Simulation summary

At the PET-OMat-S (machine-learned potential) level, Ti2W2C3 (R-3m) (remark: doubtful: the cell is unstable against strain in DFT) shows a bulk modulus B_0 of 180 GPa. At the PBEsol+DMFT level, orthorhombic TiCoSi (Pnma) (ε_[100] = -2%, uniaxial) shows a maximum PM-phase persistent d-shell moment of 0.170 μB, a maximum equal-time d-shell moment of 1.615 μB and a mass enhancement m*/m of 1.256. At the PET-OMat-S (machine-learned potential) level, tetragonal HfWN (P4/nmm) shows a single-crystal elastic constant C44 of 115.9 GPa, a Poisson's ratio from the Hill-averaged bulk and shear moduli of 0.281, a polycrystalline longitudinal sound velocity of 5.293 km s⁻¹, a polycrystalline transverse sound velocity of 2.919 km s⁻¹ and a Θ_D (elastic) of 407.8 K. At the MGGAC level, R-Nb₂O₅ (C2/m) (+1.5% (100) biaxial strain, out-of-plane dimension fixed) shows a computed E_gap of 3.06 eV. As measured, unstrained Nb2O5 (orthorhombic T-phase, Pbam) has a band gap of 3.42 eV (powder, UV-vis spectroscopy). At the LDA level, monoclinic H₃PO₄ (Cm) (remark: doubtful) shows a harmonic mean of the directional hole effective masses of 2.093 m_0. According to r2SCAN, rhombohedral YScCO (R3̄m) has a bulk modulus B_0 of 141 GPa. According to HSE06, hexagonal ScHfNi₄Al₂ (P6̄m2) has a single-crystal elastic constant C33 of 198.4 GPa, a single-crystal elastic constant C44 of 42.15 GPa, a Poisson's ratio from the Hill-averaged bulk and shear moduli of 0.343, a polycrystalline longitudinal sound velocity of 5.316 km s⁻¹, a polycrystalline transverse sound velocity of 2.598 km s⁻¹ and a Θ_D (elastic) of 357.7 K. According to r2SCAN+D3(BJ), monoclinic C₁₄H₂₄Si₂ (C2/m) (at 0.5 GPa) (remark: doubtful) has a harmonic mean of the directional hole effective masses of 2.545 m_0. According to SevenNet-l3i5 (machine-learned potential), rhombohedral LaZrN₂ (R3̄m) has an average volume per atom of 14.9 A^3/atom. At the SevenNet-l3i5 (machine-learned potential) level, tetragonal AgPtCuAl₅ (P4mm) (ε_[001] = -0.75%, uniaxial) shows a total energy per atom referenced to zero strain of 0.166 meV atom⁻¹ and a uniaxial stress σ (positive in tension) of -0.466 GPa. According to r2SCAN0, monoclinic ordered AlSe₀.₂₅S₀.₇₅ (Cm) has a computed E_gap of 2.88 eV. At the HSE06+D3(BJ) level, triclinic C₆H₁₆Cu₂N₂O₁₂ (P1̄) (at 1 GPa) shows a computed E_gap of 0.73 eV. At the PBEsol level, hexagonal La₂O₃ (-1% isotropic strain within the (112̄0) plane) shows a low-frequency dielectric constant of 25.2. As measured, unstrained La2O3 (P-3m1) has a static permittivity of 30 (approximate). According to PBEsol, trigonal Co₃Fe₂Pt (P3m1) has an average volume per atom of 11.8 A^3/atom. According to HSE06, monoclinic Ba₂CaMgCd₂N₂As₂ (Cm) has a computed lowest direct band-gap energy E_dir of 0.719 eV. According to vdW-DF, rhombohedral NaLi₅S₆ (R32) has a CBM effective mass of 0.33 m_0.